{"compound": "rutile TiO2", "space_group": "P42/mnm, #136", "method": "r2SCAN+D3(BJ)", "calculated smallest valence-to-conduction band gap at the same k-point [eV]": 2.228, "measured": "smallest direct gap 3.2 eV (rutile)"}
{"compound": "O2 Sn1", "system": "freestanding sheet", "method": "optB88-vdW", "mean in-plane stiffness (2D Young's modulus) [N/m]": 109.6}
{"compound": "Sn2SSe", "space_group": "R-3m", "method": "PBE", "formation energy per atom [eV/atom]": -0.42}
{"compound": "monoclinic Mg4 O8 Sn1 Zr1", "space_group": "P2/m, #10", "method": "r2SCAN", "remark": "doubtful", "hole effective mass (harmonic mean over directions) [m_e]": 2.418}
{"compound": "hexagonal Se1 Ti1", "space_group": "P63/mmc, #194", "method": "MACE-MPA-0 (machine-learned potential)", "volume per atom [Å^3/atom]": 17.3, "measured": "volume 17.06 Å³/atom (diffraction)"}
{"compound": "tetragonal Br1 Cs3 I2", "space_group": "I4/mmm, #139", "method": "PBEsol", "unit cell dimension a [angstrom]": 5.319, "lattice constant c [angstrom]": 22.46, "theoretical density [g cm⁻³]": 3.828, "average distance from each atom to its closest neighbor [angstrom]": 3.694, "shortest center-to-vertex distance in the Br coordination polyhedron [angstrom]": 3.624, "largest Br–ligand distance in the first coordination shell [angstrom]": 3.761}
{"compound": "monoclinic S2 Se6 Ta1 W3", "space_group": "Pm, #6", "method": "PBE+D3(BJ)", "volume per atom [Å^3/atom]": 19.5}
{"compound": "hexagonal Cr3 Hf2 Mo5 Ta2", "space_group": "P63/mmc, #194", "method": "PBE", "unit cell dimension a [angstrom]": 5.195, "lattice constant c [angstrom]": 16.85}
{"compound": "trigonal C3 Ge1 Si4", "space_group": "P3m1, #156", "method": "LDA", "remark": "doubtful: it includes the strain energy of another functional's geometry", "formation energy per atom [eV/atom]": 0.05}
{"compound": "rhombohedral ordered Si0.5Ge0.5", "space_group": "R-3m, #166", "method": "PBEsol", "volume per atom [Å^3/atom]": 21.5}
{"compound": "monoclinic Al2 S3", "space_group": "Cc, #9", "method": "PBEsol", "theoretical density [g cm⁻³]": 2.349, "average distance from each atom to its closest neighbor [angstrom]": 2.226, "unit cell dimension a [angstrom]": 11.16, "lattice parameter b [angstrom]": 6.404, "lattice constant c [angstrom]": 6.975, "cell angle beta (conventional cell) [degrees]": 121.6, "measured": "Al2 S3 (wurtzite): density 2550 kg/m³"}
{"compound": "CrBr3", "system": "sheet", "method": "r2SCAN", "net spin moment [μ_B/atom]": 0.75}